According to r2SCAN, FeCo4Ni3B4 (Amm2, no. 38) has a density of states within about 0.4 eV of the Fermi energy of 0.629 states/eV per atom, a near-E_F spin polarization of -52.32 % and a maximum spin magnetic moment on a single atom of 2.716 Bohr magnetons.

At the LDA level, the point defect As_{Se} (site 3 of 3) in Cd4Se3Te (Pm, no. 6) (1 of 12 replaced) (remark: doubtful: it includes the strain energy of another functional's geometry) shows a substitutional energy of 1.80 eV.

At the rMS-RPBEl level, TiAu2 (I4/mmm, no. 139) shows a density of states within about 0.4 eV of the Fermi energy of 0.530 states/eV per atom, a near-E_F spin polarization of 42.78 % and a maximum spin magnetic moment on a single atom of 0.380 Bohr magnetons.

At the r2SCAN level, HfZr3MoC5 (R3m, no. 160) shows a lattice constant a of 3.267 Å and a c of 39.98 Å.

According to MACE-MPA-0 (machine-learned potential), the Cr8Ru(110) surface (I4/mmm, no. 139) (6.0 Å slab) has a surface energy per unit area of 3.03 J/m².

At the r2SCAN level, La7YHf6 (Amm2, no. 38) shows a heat of formation of 0.17 eV atom⁻¹.

According to HSE06, CsRbScAgF6 (R3, no. 146) has a m_e* of 0.57 m_0.

At the r2SCAN+D3(BJ) level, a free-standing 2D crystal of MgSn3O4 (C2/m, no. 12) (2-layer-thick film) shows an IP of 4.82 eV.

According to HSE06, the point defect Cu_{Hg} in Cd2HgZnS4 (Pm, no. 6) (1 of 4 replaced) has a calculated largest gap near E_F of 0.828 eV, a calculated energy gap between occupied and unoccupied states of 0.828 eV, a cell spin magnetic moment of 1 Bohr magnetons and a maximum spin magnetic moment on a single atom of 0.532 Bohr magnetons.

At the PBEsol level, Y2Pd2Al (P4/mbm) shows a density of states within about 0.2 eV of the Fermi energy of 0.659 states/eV per atom.

In the lab, YNbO4 (C2/c) shows a = 7.645, b = 10.999, c = 5.317 Å (structure refinement by Weitzel & Schröcke, on the paper's own axes). According to PBEsol, fergusonite YNbO4 (C2/c) has a lattice constant a of 6.998 Å, a lattice parameter b of 10.91 Å and a c of 5.057 Å.

At the LDA level, the point defect Ir_{Si} (4-fold site) in benitoite-type BaSi4O9 (1 of 8 replaced) shows a cell spin magnetic moment of 1 Bohr magnetons and a maximum spin magnetic moment on a single atom of 0.326 Bohr magnetons.

According to PBEsol, the TiIrPdCu(110) surface (F-43m, no. 216) (4.3 Å slab) has a surface energy per unit area of 2.08 J/m².

According to PET-MAD-S 1.6 (machine-learned potential), a neutral Ge vacancy in Ba2SnGe (P21/m) (32-atom cell, from the pure elements) has a defect formation enthalpy ΔH_f of 1.69 eV.

According to optB88-vdW, the TaRh3(0001) surface (P6_3/mmc, no. 194) (11.0 Å slab) (remark: doubtful: it includes the strain energy of another functional's geometry) has a surface energy per unit area of 2.59 J/m².

According to r2SCAN, the point defect V_{Sc}[0] in ScAuIn (P-62m, no. 189) (supercell size: 27 atoms, reference: pure elements) has a defect formation enthalpy ΔH_f of 2.39 eV.

According to HSE06, the C14 Be2Re(10-10) surface (7.5 Å slab) (remark: doubtful: it includes the strain energy of another functional's geometry) has a surface energy per unit area of 4.00 J/m².

At the LDA level, the point defect Pt_{Nb} in 1T-niobium(IV) sulfide (1 of 9 replaced) shows a density of states within about 0.4 eV of the Fermi energy of 0.498 states/eV per atom.

At the r2SCAN level, a neutral Hg interstitial in Cd3HgSe4 (Pmc21) (32-atom cell, from the pure elements) shows a defect formation enthalpy ΔH_f of 1.46 eV.

At the PBEsol level, the Pd6Al5(001) surface (Immm, no. 71) (19.3 Å slab) shows a calculated bandgap of 0.00 eV.

At the PBEsol level, the point defect Ge_{Ti}[0] in Hf3Ti3Ge2Si (P31m, no. 157) (cell size N_atoms = 27) shows a density of states within about 0.4 eV of the Fermi energy of 0.582 states/eV per atom.

At the PBEsol+SOC level, YbGd2In3 (P-3m1, no. 164) (remark: doubtful: the cell and its end members may not have kept one structure) shows an YbIn–GdIn mixing energy (Pm-3m endmembers as reference) of 3.876 meV/atom.

According to r2SCAN+SOC, BaPtAuBiSb (P2_1/m, no. 11) has a density of states within about 0.2 eV of the Fermi energy of 0.324 states/eV per atom.

According to PBEsol, the YGe2NbO6(010) surface (Amm2, no. 38) (12.4 Å slab) has an EA of 3.36 eV.